DFT results

Task: estimate the HSEsol result for Sn<sub>3</sub>WO<sub>6</sub> [C2/c].
Answer: atomic volume 16.3 A^3/atom

Q: What does r2SCAN give for HfN [P6<sub>3</sub>/mmc]?
A: The atomic volume is 11.6 A^3/atom.
In experiments on HfN (Fm-3m), the volume is 11.53 Å³/atom (diffraction).